crystal, space group, method, remark, result, measured
BaY2ZnO5, "Pnma, orthorhombic", revPBE, -, low-frequency dielectric constant 26, "static permittivity = 15.4 (ceramic, microwave frequency)"
zirconium tungstate, "P213, cubic", vdW-DF-cx, -, theoretical band-gap energy 3.7 eV, optical gap = 4.0 eV (at an unstated temperature)
La3S4, I-43d, vdW-DF2, -, volume 26 Å³ per atom, volume = 23.52 Å³/atom (diffraction)
cubic elpasolite Cs2KMnF6, -, SCAN, -, volume 18 Å³ per atom, -
Zr2Ag, I4/mmm, r2SCAN+D4, -, volume 21 Å³ per atom, volume = 21.08 Å³/atom (diffraction)
Rb2CuCl4, Cmce, hybrid DFT (HSE06), -, theoretical minimum direct energy gap 3.20 eV, -
barium manganese tetrafluoride, "Cmc21, orthorhombic", r2SCAN+rVV10, -, cell length a 4.250 Å; unit-cell edge length b 14.881 Å; unit-cell edge length c 5.883 Å, "a = 4.237, b = 15.17, c = 6.021 Å (296 K, diffraction, on the paper's own axes)"
CsCeCdSe3, "Cmcm, orthorhombic", r2SCAN0, -, volume 34 Å³ per atom, "volume = 32.91 Å³/atom (153 K, diffraction)"
alpha-beryllium dihydride, "Ibam, orthorhombic", "PBE0, Reuss's bound, as under hydrostatic pressure", -, bulk elastic modulus 24 GPa, -
red lead (Pb3O4), -, DFT (PBEsol), -, heat of formation -1.0 eV per atom, "formation enthalpy = -734.7 kJ/mol (tetragonal, 298 K)"
Zn2Te3O8, "C2/c, monoclinic", hybrid DFT (HSE06), "of the electrons alone, at long wavelengths", refractive index n 1.93; Δn 0.235, -
Ba6SbB3S12, "P21/c, monoclinic", PBE+D3, -, volume 25 Å³ per atom, "volume = 25.59 Å³/atom (293 K, diffraction)"
L10 iron platinum, "P4/mmm, tetragonal", r2SCAN+D4, -, heat of formation -0.3 eV per atom, formation enthalpy = -45.9 kJ/mol (give or take 0.02)
monoclinic molybdenum(IV) oxide, -, DFT (PBEsol), -, heat of formation -2.0 eV per atom, "formation enthalpy = -588.9 kJ/mol, or -2.035 eV/atom (298 K)"
CoF2, P42/mnm, rev-vdW-DF2, -, stiffness matrix element C33 190 GPa; stiffness matrix element C44 33.2 GPa; stiffness matrix element C66 84.2 GPa, -
rock-salt vanadium(II) oxide, "Fm-3m, cubic", revTPSS, -, longitudinal sound speed 7.10 km s⁻¹; shear-wave speed 3.59 km s⁻¹; θD 494 K, Debye temperature = 614 K